Simulation summary

| formula | space group | system | functional | remark | result | observed |
|---|---|---|---|---|---|---|
| rocksalt zirconium nitride | - | neutral missing N atom (v_N), 32 atoms per supercell | GGA-PBEsol | - | mean outward shift of the defect site's first shell of neighbours 0.052 Å; largest shift of a host atom 0.052 Å | - |
| H2ZnO2 | P-3m1 | sheet, 2 layers | HSE06@PBE | - | computed band gap 4.22 eV | - |
| HgZnSTe | Pmm2 | Al substituting for Zn, 1 in 8 | MACE-MPA-0+D3(BJ) (machine-learned potential) | - | substitution energy -0.01 eV | - |
| magnesium lead oxide MgPb3O4 | I4mm, No. 107 | - | rev-vdW-DF2 | - | density 7.565 g/cm³; mean distance to the nearest neighbour 2.135 Å; lattice constant a 5.693 Å; lattice constant c 9.616 Å; mean distance from Pb to its 4 nearest neighbours 2.343 Å; mean distance from Mg to its 4 nearest neighbours 2.011 Å | - |
| Cd6SSe5 | R3, No. 146 | Sb incorporated on the Cd sublattice (Sb_Cd) (site 3 of 4), substituted fraction x = 1/12 | GGA-PBEsol | doubtful: the moment doesn't fit the electron count, so bands are partly filled on this k-mesh | computed widest gap near the Fermi level 0.726 eV; computed gap between filled and empty levels 0.000 eV | - |
| copper indium sulfide(11-20) surface | P63/mmc, No. 194 | thickness t = 5.9 Å | LDA | doubtful: it includes the strain energy of another functional's geometry | surface energy 0.54 J/m2 | - |
| SrPbHfRuO6 | Pmmm, No. 47 | - | GGA-PBE | doubtful | net magnetic moment 0.20 μB/atom | - |
| yttrium tantalate | P21, No. 4 | - | LDA | doubtful: it includes the strain energy of another functional's geometry | formation energy -3.60 eV/atom | YTaO4 (M' monoclinic, P2/c): formation enthalpy -2067 kJ/mol (powder, 298 K, oxide melt solution calorimetry with literature oxide enthalpies) |
| rutile TiO2 | P42/mnm | F substituting for O, under -1.2% of biaxial strain in the (001) plane, 1 in 16 | SevenNet-0+D3(BJ) (machine-learned potential) | - | substitution energy -0.50 eV | - |
| tin zinc telluride SnZnTe2 | R3m, No. 160 | isolated sheet, 1L | PBE+D3(BJ) | - | formation energy -0.10 eV/atom | - |
| ordered Hf0.8Zr0.2N | Immm, No. 71 | - | MACE-MPA-0 (machine-learned potential) | - | formation energy -1.80 eV/atom | - |
| Hf2N2O | C2/m, No. 12 | - | PBE0+D3(BJ) | - | computed smallest direct gap 4.107 eV | - |
| tantalum tungsten silicide Ta2WSi6 | C222, No. 21 | (001) surface plane, thickness t = 6.5 Å | GGA-PBEsol | - | work function 4.14 eV | - |
| ZrGeSi(010) surface | Fdd2, No. 43 | thickness t = 6.8 Å | GGA-PBEsol | - | density of states within about 0.2 eV of the Fermi level 0.695 states/eV per atom | - |
| ordered Na0.5Li0.5H | P4/mmm, No. 123 | - | r2SCAN+D4 | - | shear modulus (Hill average) 28.71 GPa; Young's modulus (Hill average) 64.58 GPa; energy of mixing from LiH and NaH in the Fm-3m structure 63.13 meV/atom | - |
| ordered MoS1.5Se0.5 | P21/m, No. 11 | isolated sheet, 1L | LDA | doubtful | ionization energy 5.80 eV | - |
| SnS | Pnma | (010) surface, 6.0 Å film | LDA | - | electron affinity 4.29 eV | SnS (Pnma): electron affinity 3.65 eV (single crystal, 300 K, XPS and IPES) |
| cooperite (platinum(II) sulfide) | - | N incorporated on the S sublattice (N_S), doped at 1 in 16, biaxially strained by -1% in the (001) plane | GGA-PBEsol | - | lattice constant a 3.439 Å; lattice constant c 6.047 Å; mean distance from the doped site to its 4 nearest neighbours 2.109 Å; change in volume per atom -1.194 % | - |
| TiSi2 | Immm | (010) surface, 15.4 Å film | GGA-PBEsol | - | density of states at the Fermi level 0.571 states/eV per atom | - |
| lithium lutetium chloride Li2LuCl5 | I4/m, No. 87 | (100) surface plane, thickness t = 4.0 Å | LDA | - | surface energy 0.67 J/m2 | - |
| ordered In0.5Ga0.5Se | P63mc, No. 186 | isolated sheet, 2-layer slab | PBE+D3(BJ) | doubtful | electron affinity 4.73 eV | - |
| ordered Ga0.5Al0.5N | P3m1, No. 156 | neutral missing Ga atom (v_Ga), 36 atoms per supercell | PBE+D3(BJ) | - | net spin moment of the cell 3 μB; largest spin moment on one atom 0.228 μB | - |
| Al2CS(11-20) surface | R3m, No. 160 | thickness t = 8.6 Å | GGA-PBE | - | mean distance to the nearest neighbour 2.017 Å; distance between the film's outermost nuclei 7.399 Å; shortest distance between two atoms 1.848 Å | - |
| TaGe2Sb(11-20) surface | R3m, No. 160 | thickness t = 5.5 Å | GGA-PBEsol | - | density of states within about 0.2 eV of the Fermi level 0.573 states/eV per atom | - |
| Co3PtGeSi3 | R3, No. 146 | - | GGA-PBE | - | formation energy -0.40 eV/atom | - |
| InAlGaN3 | Cm | - | PET-OMAD-S (machine-learned potential) | - | bulk modulus 165 GPa | - |
| rhombohedral germanium telluride | - | neutral missing Te atom (v_Te), +1.6% biaxial strain in the (0001) plane, 32-atom supercell | GGA-PBE | - | computed widest gap near the Fermi level 0.460 eV; computed gap between filled and empty levels 0.460 eV | undoped GeTe (distorted rock salt, R3m): band gap 0.6 eV |
| Al4Hf3C6 | R-3m | - | r²SCAN | - | density of states within about 0.4 eV of the Fermi level 0.125 states/eV per atom | - |
| HfSiC2(11-20) surface | R3m, No. 160 | thickness t = 4.9 Å | GGA-PBEsol | - | mean distance to the nearest neighbour 1.926 Å; distance between the film's outermost nuclei 3.548 Å; shortest distance between two atoms 1.813 Å | - |
| CaGa2 intermetallic | P63/mmc, No. 194 | neutral missing Ca atom (v_Ca), 24 atoms per supercell | PBE+D3(BJ) | - | density of states within about 0.4 eV of the Fermi level 0.247 states/eV per atom | - |
| ordered Ta0.75Nb0.25N | Cmm2, No. 35 | neutral missing Nb atom (v_Nb), pure-element reservoirs, 32-atom supercell | GGA-PBE | - | formation energy 3.41 eV | - |
| β-gallium oxide(100) surface | - | thickness t = 6.0 Å | GGA-PBEsol | - | surface energy 0.55 J/m2 | - |